{"compound": "NaMnF3", "space_group": "P1", "method": "HSE", "highest magnetic moment on any atom [Bohr magnetons]": 4.28, "magnetic polarization J [T]": 0.58, "energy of the lowest non-ferromagnetic order relative to the ferromagnetic state [meV per magnetic atom]": -8}
{"compound": "KFeO3", "space_group": "R-3", "method": "r²SCAN", "highest magnetic moment on any atom [Bohr magnetons]": 2.34, "magnetic polarization J [T]": 0.00, "energy of the lowest non-ferromagnetic order relative to the ferromagnetic state [meV per magnetic atom]": -137.2}
{"compound": "cubic spinel CoFe2O4", "method": "r²SCAN", "highest magnetic moment on any atom [Bohr magnetons]": 3.86, "magnetic polarization J [T]": 1.08, "magnitude of the spin polarisation P at the Fermi energy [%]": 10, "energy of the lowest non-ferromagnetic order relative to the ferromagnetic state [meV per magnetic atom]": -145.1, "experiment": "saturation magnetisation = 0.5 T (inverse spinel, 298 K)"}
{"compound": "iron cobalt silicide Fe3CoSi2", "space_group": "P-3m1", "method": "r²SCAN", "highest magnetic moment on any atom [Bohr magnetons]": 2.81, "magnetic polarization J [T]": 0.93, "magnitude of the spin polarisation P at the Fermi energy [%]": 63, "energy of the lowest non-ferromagnetic order relative to the ferromagnetic state [meV per magnetic atom]": 19}
{"compound": "lanthanum rhodium telluride La2Rh5Te3", "space_group": "P-4m2", "method": "r²SCAN", "highest magnetic moment on any atom [Bohr magnetons]": 0.78, "magnetic polarization J [T]": 0.15, "magnitude of the spin polarisation P at the Fermi energy [%]": 17, "energy of the lowest non-ferromagnetic order relative to the ferromagnetic state [meV per magnetic atom]": 1}
{"compound": "YMoO3", "space_group": "R3c", "method": "r²SCAN+U", "highest magnetic moment on any atom [Bohr magnetons]": 1.70, "magnetic polarization J [T]": 0.00, "energy of the lowest non-ferromagnetic order relative to the ferromagnetic state [meV per magnetic atom]": -48}
{"compound": "magnesium beryllium manganese oxide MgBeMnO4", "space_group": "Pnma", "method": "r²SCAN+U", "remark": "the magnetic order is undecided", "highest magnetic moment on any atom [Bohr magnetons]": 2.64, "magnetic polarization J [T]": 0.55, "energy of the lowest non-ferromagnetic order relative to the ferromagnetic state [meV per magnetic atom]": 0.6}
{"compound": "NaCa2CmTe4", "space_group": "I4/mmm", "method": "r²SCAN", "highest magnetic moment on any atom [Bohr magnetons]": 6.84, "magnetic polarization J [T]": 0.00, "energy of the lowest non-ferromagnetic order relative to the ferromagnetic state [meV per magnetic atom]": -3}
{"compound": "UTa4N5", "space_group": "R-3m", "method": "r²SCAN", "remark": "the magnetic order is undecided", "highest magnetic moment on any atom [Bohr magnetons]": 1.41, "magnetic polarization J [T]": 0.21, "magnitude of the spin polarisation P at the Fermi energy [%]": 42, "energy of the lowest non-ferromagnetic order relative to the ferromagnetic state [meV per magnetic atom]": 4}
{"compound": "Sc2TiPt5", "space_group": "P4/mmm", "method": "GGA-PBE", "highest magnetic moment on any atom [Bohr magnetons]": 0.61, "magnetic polarization J [T]": 0.00, "magnitude of the spin polarisation P at the Fermi energy [%]": 0.0, "energy of the lowest non-ferromagnetic order relative to the ferromagnetic state [meV per magnetic atom]": -20}
{"compound": "cesium vanadium iodide CsVI3", "space_group": "P63/mmc", "method": "r²SCAN", "highest magnetic moment on any atom [Bohr magnetons]": 2.63, "magnetic polarization J [T]": 0.00, "energy of the lowest non-ferromagnetic order relative to the ferromagnetic state [meV per magnetic atom]": -71, "experiment": "ordered moment = 1.64 μB (for V, neutron diffraction)"}
{"compound": "Mn2O6Te", "space_group": "P312", "method": "r²SCAN+rVV10", "highest magnetic moment on any atom [Bohr magnetons]": 4.18, "magnetic polarization J [T]": 0.00, "energy of the lowest non-ferromagnetic order relative to the ferromagnetic state [meV per magnetic atom]": -7}